Sb₄Se₃Te₃ (Pm, #6), sheet, number of layers: 2; PBE+D3(BJ) (remark: doubtful: the k-points may have missed a band edge, or a crossing of bands); electron affinity 4.01 eV
HfTiS₂Se₂ (Pm, #6), sheet, number of layers: 2; WC (remark: doubtful); work function 5.49 eV
Pt₃TeSSe₄ (Cm, #8), point defect Te_Se[0] (site 4 of 4), vs. pure elements, 27 atoms/cell; DFT-LDA (remark: doubtful: it includes the strain energy of another functional's geometry); formation energy 0.27 eV
hexagonal close-packed ruthenium metal; r2SCAN meta-GGA; density of states within about 0.4 eV of the Fermi level 0.755 states/eV per atom
NiAs-type titanium(II) sulfide; DFT (PBEsol); density of states within about 0.2 eV of the Fermi level 0.556 states/eV per atom; mean Fermi velocity 2.837 10⁵ m/s
WMo (Cmmm), (010) surface, 13.5 Å film; DFT (PBE); mean distance to the nearest neighbour 2.693 Å; distance between the film's outermost nuclei 11.05 Å; shortest distance between two atoms 2.661 Å
ReRu₃ (P6₃/mmc, #194), point defect Re_Ru[0], 24-atom cell, Re-rich growth conditions; PET-OMAD-S (machine-learned potential); formation energy -0.03 eV
h-BN-type magnesia, point defect v_O[0], 32-atom supercell; HSE06@PBE; theoretical widest gap near the Fermi level 2.535 eV; theoretical gap between filled and empty levels 2.535 eV [experiment: undoped MgO (rocksalt, Fm-3m): band gap = 7.5 eV (direct)]
La2LuScO6 (P3m1); DFT (PBEsol); volume 13.8 Å³/atom
CdI2-type platinum(IV) oxide, sheet, number of layers: 4; rev-vdW-DF2; cleavage energy 0.38 J/m2
MoRuNi (C2/m, #12), (001) face, film 12.0 angstroms in thickness; r2SCAN meta-GGA; surface energy 3.08 J/m2
RuO2 (P42/mnm), (001) surface, 15.5 Å film; r2SCAN meta-GGA; density of states within about 0.2 eV of the Fermi level 0.431 states/eV per atom
GeCrTe3 (R-3), sheet, 2 layers; r²SCAN+D3(BJ); hole mass (harmonic mean over directions) 0.238 m_e; largest spin moment on one atom 3.317 μB
beta-Sn (I41/amd); DFT (PBEsol); volume 26.9 Å³/atom [experiment: volume = 27.05 Å³/atom (diffraction)]
TiSnSe₄, point defect Bi_Se (next to 1 Sn and 2 Ti) in a sheet, 4.17% Bi-doped; DFT (PBE) (remark: doubtful); work function 5.29 eV
KNaTe (F-43m); GW (G0W0 from PBE); theoretical band gap 3.30 eV
stage-1 LiC₆; DFT (PBEsol); volume 8.4 Å³/atom
WC-type vanadium mononitride; DFT (PBEsol); volume 8.3 Å³/atom [experiment: VN (Fm-3m): volume = 8.82 Å³/atom (293 K, diffraction)]
IrPtSi₂ (P2₁/m, #11), (010) face, film 7.1 angstroms in thickness; MACE-MPA-0 (machine-learned potential); surface energy 1.80 J/m2
Y₃InP₃N (P4/mmm, #123); SevenNet-0 (machine-learned potential); formation energy -1.04 eV/atom
InGaS₂ (Pmn2₁, #31), (100) face, film 3.8 angstroms in thickness; DFT (PBEsol); surface energy 0.27 J/m2
HfAgGa₂ (P4/mmm, #123), point defect Hf_Ag[0], 32-atom supercell; DFT (PBE); density of states within about 0.4 eV of the Fermi level 0.395 states/eV per atom
GaAlN₂ (P3m1, #156), (112̄0) face, film 4.8 angstroms in thickness; DFT (PBE); mean distance to the nearest neighbour 1.854 Å; distance between the film's outermost nuclei 3.274 Å; shortest distance between two atoms 1.808 Å
Ag₅O₆I (R3̄c, #167), point defect Oᵢ[0], 24-atom supercell; DFT (PBEsol); net spin moment of the cell 2.094 μB; largest spin moment on one atom 0.527 μB
GeSiO₄ (P2₁, #4), (001) face, film 14.3 angstroms in thickness; PET-MAD-S 1.6 (machine-learned potential); surface energy 1.70 J/m2
zinc(II) sulfide (P4₂/mnm, #136), (001) face, film 7.6 angstroms in thickness; HSE06@PBE; electron affinity 3.22 eV [experiment: ZnS (zincblende, F-43m): electron affinity = 3.9 eV]
Au₅CuSn₆ (P3̄m1, #164); DFT (PBEsol) (remark: without LO-TO splitting); highest zone-center phonon 217 cm-1
PdPtGeSi (Pm, #6); PET-MAD-S 1.6 (machine-learned potential); shear modulus (Hill average) 63.62 GPa; Young's modulus (Hill average) 167.1 GPa; highest zone-centre vibration of the computed cell 355.7 cm⁻¹; energy of mixing from Pt2GeSi and Pd2GeSi in the Pmc21 structure -20.17 meV/atom
hexagonal gallium(II) telluride (P6₃/mmc, #194); PBE+D3(BJ); density of states within about 0.2 eV of the Fermi level 0.018 states/eV per atom
CuZnO₂, (110) film, approximately 8 Å in thickness, {110}-oriented with respect to the parent tetragonal axes; HSE03 (remark: doubtful: this k-mesh is coarse for a metal); ionization potential 4.97 eV
KRb2Ti3P3Br6 (P-62m); SevenNet-l3i5 (machine-learned potential); formation energy -1.16 eV/atom
zirconium(IV) selenide (P2₁/c, #14), point defect As_Se (4-fold site), 1 of 16 replaced; r²SCAN+rVV10; theoretical widest gap near the Fermi level 0.417 eV; theoretical gap between filled and empty levels 0.000 eV [experiment: undoped ZrSe2 (1T, P-3m1): band gap = 1.1 eV]